First-principles data

Q: What does revTPSS give for KBeP (space group P6_3/mmc)?
A: The hole effective mass (harmonic mean over directions) is 0.418 m0.

Q: What does DFT (PBEsol) give for dihafnium nitride (Hf2N) (space group I4_1/amd) (in the unit cell of Ti2N)?
A: The calculated electronic band gap is 0.00 eV.

Q: What does r²SCAN+SOC give for Ti2Te (space group P6_3/mmc)?
A: The density of states within about 0.2 eV of the Fermi energy is 0.717 states/eV per atom.

Q: What does DFT-LDA give for Ti2CoAl5 (space group C2/m)?
A: The volume per atom is 14.5 Å³/atom.

Q: What does MACE-MPA-0 (machine-learned potential) give for LaAgO (space group P4/nmm)?
A: The min. optical phonon freq. at Γ (imag. as negative) is 50.08 cm^-1.

Task: estimate the HSE06 hybrid DFT result for TlAuCdS2 (space group P2/c).
Answer: calculated lowest direct bandgap 2.218 eV

Q: What does HSE06+D3 give for ZrTiSe2H2Br2 (space group R3m) (-2.25% isotropic strain within the (0001) plane)?
A: The calculated lowest direct bandgap is 2.236 eV, the total energy per atom referenced to zero strain is 12.38 meV atom⁻¹ and the average in-plane stress (tensile positive) is -4.963 GPa.

Task: estimate the rVV10 result for C7H10O5 (space group P21) (at 1.5 GPa).
Answer: volume per atom 8.0 Å³/atom
Experiment gives C7H10O5 (P21) at ambient pressure a volume of 8.64 Å³/atom (293 K, diffraction).

Task: estimate the PET-OMat-S (machine-learned potential) result for Sc3SbTe2 (space group C2/m) (C2/m order).
Answer: formation energy per atom -1.07 eV atom⁻¹

Q: What does DFT (PBEsol) give for FeNi3 (space group I4/mmm) (in the unit cell of FePd3)?
A: The element-resolved orbital moment for the most magnetic element is 0.077 μB.

Task: estimate the r2SCAN meta-GGA result for TiWCo5IrAl4 (space group Pmmm).
Answer: net magnetic moment μ 0.31 μB per atom

Q: What does DFT (PBEsol) give for SrCrF6 (space group Fm-3m)?
A: The density of states within about 0.2 eV of the Fermi energy is 0.971 states/eV per atom, the spin polarization near the Fermi level is 100 %, the Voigt–Reuss–Hill shear modulus is 19.90 GPa, the polycrystalline Young's modulus (Hill) is 53.12 GPa, the elastic modulus C11 is 138.8 GPa and the elastic modulus C12 is 11.01 GPa.

Task: estimate the HSE06 hybrid DFT result for BaAg2GeS3Se (space group P2_1).
Answer: shortest Se–neighbor distance in the first coordination shell 2.353 Å and maximum distance from Se to its first-shell neighbors 2.843 Å

Q: What does r2SCAN meta-GGA give for Y3Rh2PdIn3 (space group P-62m)?
A: The calculated electronic band gap is 0.00 eV.

Q: What does DFT-LDA give for KGaBr6 (space group P1) (remark: doubtful: the k-points may have missed a band edge, or a crossing of bands)?
A: The electron effective mass is 2.75 m0.

Q: What does PET-MAD-S 1.6 (machine-learned potential) give for Au2CuSb (space group P4/mmm)?
A: The volume per atom is 18.3 Å³/atom.

Q: What does HSE06 hybrid DFT give for LaTaO4 (space group Pbca) (+2.4% biaxial strain in the (001) plane, other dimensions held)?
A: The calculated electronic band gap is 4.51 eV.

Task: estimate the PBEsol+DMFT result for Fe6Co5Ni (space group Immm).
Answer: highest long-lived on-site d-electron moment in the paramagnetic (PM) phase 2.319 μB and largest unscreened (instantaneous) d-shell local moment 2.619 μB

Q: What does HSE06 hybrid DFT give for Cr2PdTe6 (space group P-31m) (under 2 GPa pressure)?
A: The density of states within about 0.2 eV of the Fermi energy is 0.278 states/eV per atom, the spin polarization near the Fermi level is 12.99 % and the maximum spin magnetic moment on a single atom is 3.097 μB.

Task: estimate the OFR2 result for CaSe2 (space group Pna2_1).
Answer: formation energy per atom -1.35 eV atom⁻¹

Q: What does PET-OMat-S (machine-learned potential) give for Sc6ZnS2 (space group P-62m)?
A: The min. optical phonon freq. at Γ (imag. as negative) is 52.28 cm^-1.

Q: What does r2SCAN meta-GGA give for Ta2Co2AlBi (space group I-42d) (remark: doubtful)?
A: The hole effective mass (harmonic mean over directions) is 0.974 m0.

Q: What does DFT (PBEsol) give for CdBi2 (space group P-3m1)?
A: The volume per atom is 30.0 Å³/atom.

Q: What does r2SCAN meta-GGA give for MnAu2Ga (space group Fm-3m) (in the unit cell of MnRh2Ga)?
A: The calculated electronic band gap is 0.00 eV.

Q: What does rSCAN give for Pb3HgS3Se (space group R3m)?
A: The volume per atom is 25.6 Å³/atom.

Q: What does DFT-LDA give for Fe2PdAl2B2 (space group Cmmm) (-2.4% isotropic strain within the (001) plane)?
A: The density of states within about 0.2 eV of the Fermi energy is 0.528 states/eV per atom, the spin polarization near the Fermi level is -13.76 % and the maximum spin magnetic moment on a single atom is 0.889 μB.

Q: What does r2SCAN meta-GGA give for NbMn3Te4 (space group P-43m)?
A: The formation energy per atom is -0.45 eV atom⁻¹.

Task: estimate the r²SCAN+D3(BJ)-ATM result for Zn5Ir6Al (space group Immm).
Answer: volume per atom 13.4 Å³/atom

Q: What does DFT (PBEsol) give for TaPdHg2 (space group P4/mmm) (in the unit cell of ZrPdHg2)?
A: The density of states within about 0.2 eV of the Fermi energy is 1.065 states/eV per atom.

Q: What does MVS give for V5AlC2 (space group P-6m2)?
A: The density of states within about 0.2 eV of the Fermi energy is 0.853 states/eV per atom.

Task: estimate the DFT (PBEsol) result for CaHfPb2O6 (space group F-43m).
Answer: volume per atom 14.3 Å³/atom

Task: estimate the CHGNet 0.3.0 (machine-learned potential) result for CsScMnI6 (space group P312) (+3% isotropic strain within the (0001) plane).
Answer: total energy per atom referenced to zero strain 3.313 meV atom⁻¹ and average in-plane stress (tensile positive) 0.362 GPa